{"compound": "cubic Li6NBr3", "space_group": "No. 225", "method": "PBE+D3(BJ)", "theoretical Eg [eV]": 2.20}
{"compound": "In2Ga3AlN6", "space_group": "Cm", "method": "mBJ", "theoretical Eg^dir [eV]": 2.121}
{"compound": "cubic RbKCd2F6", "space_group": "No. 225", "method": "DFT (PBE)", "average volume per atom [Å³/atom]": 17.9}
{"compound": "orthorhombic CaI2", "space_group": "No. 58", "method": "GW (G0W0@PBE)", "theoretical Eg^dir [eV]": 5.512}
{"compound": "tetragonal ordered Nb0.5Ta0.5", "space_group": "No. 123", "method": "PET-OMat-S (machine-learned potential)", "remark": "doubtful: the cell is unstable against strain in DFT", "c11 [GPa]": 253.3, "c12 [GPa]": 120.5, "c13 [GPa]": 134.0, "c33 [GPa]": 239.2, "c44 [GPa]": 25.01}
{"compound": "trigonal ordered AlSe0.75S0.25", "space_group": "No. 156", "system": "-1.5% biaxial strain in the (0001) plane", "method": "DFT-LDA", "strain energy Es [meV per atom]": 4.212, "average in-plane stress (tensile positive) [GPa]": -1.944}
{"compound": "orthorhombic ordered PdGe0.5Si0.5", "space_group": "No. 26", "method": "DFT (PBE)", "average volume per atom [Å³/atom]": 15.8}
{"compound": "rhombohedral HfNb2TiSi4", "space_group": "No. 160", "method": "vdW-DF-cx", "average volume per atom [Å³/atom]": 17.2}
{"compound": "tetragonal CsO2", "space_group": "No. 139", "method": "DFT (r2SCAN)", "density of states within about 0.2 eV of the Fermi energy [states/eV per atom]": 2.190, "mean Fermi velocity ⟨vF⟩ [10⁵ m/s]": 0.891}
{"compound": "A15 Mo3Pt", "method": "PET-MAD-S 1.6 (machine-learned potential)", "average volume per atom [Å³/atom]": 15.5, "lab value": "volume = 15.50 Å³/atom (diffraction)"}
{"compound": "Mn3S2Se", "space_group": "I-4m2", "system": "-1.2% biaxial strain in the (001) plane", "method": "DFT (PBE)", "remark": "not the ground state", "net magnetization [μB/atom]": 2.48}
{"compound": "orthorhombic Ba3AlAs3", "space_group": "No. 64", "system": "+1.5% shear strain between [010] and [001]", "method": "DFT (PBE)", "average nearest-neighbor distance ⟨dNN⟩ [angstrom]": 2.882, "minimum first-shell distance around As [angstrom]": 2.532, "first-shell As bond distance (max.) [angstrom]": 2.551}
{"compound": "Li3Pb", "space_group": "Fm-3m", "system": "on the lattice of Li3Ga", "method": "DFT (PBE)", "average nearest-neighbor distance ⟨dNN⟩ [angstrom]": 2.763, "⟨dNN⟩ (Pb site, 8-fold coordination) [angstrom]": 2.763}
{"compound": "orthorhombic NbMo3S8", "space_group": "No. 25", "system": "+3% shear strain between [100] and [001]", "method": "PBE+D3(BJ)", "density of states within about 0.4 eV of the Fermi energy [states/eV per atom]": 0.241, "strain energy Es [meV per atom]": 3.930, "shear stress τ [GPa]": 2.430}
{"compound": "tetragonal ordered Zn0.5Hg0.5I2", "space_group": "No. 115", "method": "PBE+D3(BJ)", "mass per unit volume [g cm⁻³]": 5.649, "average nearest-neighbor distance ⟨dNN⟩ [angstrom]": 2.741, "cell parameter a [angstrom]": 4.256, "cell length c [angstrom]": 12.55, "⟨dNN⟩ (Zn site, 4-fold coordination) [angstrom]": 2.650}
{"compound": "monoclinic CrTaTe4", "space_group": "No. 10", "system": "+2% uniaxial strain along [010], other dimensions held", "method": "DFT-LDA", "density of states within about 0.2 eV of the Fermi energy [states/eV per atom]": 0.451, "spin polarization ratio near the Fermi energy [%]": 3.94, "max. atomic spin moment ms [μB]": 2.719}
{"compound": "rhombohedral ScCdInO4", "space_group": "No. 160", "method": "MACE-MPA-0+D3(BJ) (machine-learned potential)", "average volume per atom [Å³/atom]": 13.9}
{"compound": "orthorhombic ordered AlP0.5As0.5", "space_group": "No. 25", "method": "r²SCAN+D3(BJ)", "remark": "doubtful: it includes the strain energy of another functional's geometry", "ΔEf [eV per atom]": -0.66}
{"compound": "cubic BaPbTi2O6", "space_group": "No. 225", "system": "at 8 GPa", "method": "PET-MAD-S 1.6 (machine-learned potential)", "average volume per atom [Å³/atom]": 11.9}
{"compound": "PbTiO3", "space_group": "Amm2", "method": "DFT (PBE)", "average volume per atom [Å³/atom]": 13.1, "lab value": "PbTiO3 (P4mm): volume = 12.62 Å³/atom (298 K, diffraction)"}
{"compound": "pyrite-type NiAs2", "space_group": "Pa-3", "method": "DFT (PBE)", "remark": "without LO-TO splitting", "highest phonon wavenumber at q = 0 (without LO–TO splitting) [cm-1]": 260}
{"compound": "rhombohedral ordered Sn0.25Si0.75", "space_group": "No. 160", "method": "DFT (PBEsol)", "lowest Γ-point phonon frequency excluding acoustic modes (imaginary reported as negative) [cm-1]": 71.97}
{"compound": "cubic ordered Ta3Ge0.5Si0.5", "space_group": "No. 200", "system": "+1% biaxial strain in the (110) plane, other dimensions held", "method": "DFT (PBEsol)", "average nearest-neighbor distance ⟨dNN⟩ [angstrom]": 2.618, "minimum first-shell distance around Ge [angstrom]": 2.857, "first-shell Ge bond distance (max.) [angstrom]": 2.876}
{"compound": "monoclinic Sn8S3Se3Te2", "space_group": "No. 6", "system": "+3% uniaxial strain along [100], other dimensions held", "method": "DFT (PBE)", "theoretical Eg [eV]": 0.45}
{"compound": "tetragonal CoPt2Ni9", "space_group": "No. 123", "method": "PET-OMat-S (machine-learned potential)", "average volume per atom [Å³/atom]": 11.7}
{"compound": "monoclinic ordered In0.5Ga0.5P", "space_group": "No. 8", "system": "-1% biaxial strain in the (001) plane", "method": "DFT (PBEsol)", "first-shell In bond distance (max.) [angstrom]": 2.561, "strain perpendicular to the (001) plane [%]": 0.823}
{"compound": "tetragonal Na2SrSiS4", "space_group": "No. 112", "method": "DFT (PBEsol)", "average volume per atom [Å³/atom]": 25.4}
{"compound": "ilmenite-type MnGeO3", "space_group": "R-3", "method": "DFT (r2SCAN)", "directionally averaged hole effective mass (harmonic mean) [m0]": 2.507, "max. atomic spin moment ms [μB]": 4.502, "lab value": "ordered moment = 4.6 μB (for Mn, 4.2 K, time-of-flight neutron powder diffraction)"}
{"compound": "rock-salt ScN", "space_group": "Fm-3m", "method": "DFT-LDA", "average volume per atom [Å³/atom]": 10.9, "lab value": "volume = 10.94 Å³/atom (diffraction)"}
{"compound": "CsKMgSe2", "space_group": "P-4m2", "method": "DFT (r2SCAN)", "remark": "without LO-TO splitting", "highest phonon wavenumber at q = 0 (without LO–TO splitting) [cm-1]": 255}
{"compound": "monoclinic HfTiNbWN4", "space_group": "No. 10", "method": "PET-OMat-S (machine-learned potential)", "arithmetic mean of the Voigt and Reuss shear moduli [GPa]": 112.8, "Young's modulus E in the Hill approximation [GPa]": 300.0, "polycrystalline Poisson's ratio ν (Hill average)": 0.330, "polycrystalline longitudinal elastic wave velocity vl [km/s]": 6.390, "transverse wave speed cT in a polycrystalline solid [km/s]": 3.222, "Debye temperature from elastic constants [K]": 488.4}
{"compound": "tetragonal Pb3Sn2ZnS6", "space_group": "No. 99", "system": "at 0.5 GPa", "method": "PET-OMat-S (machine-learned potential)", "average volume per atom [Å³/atom]": 25.0}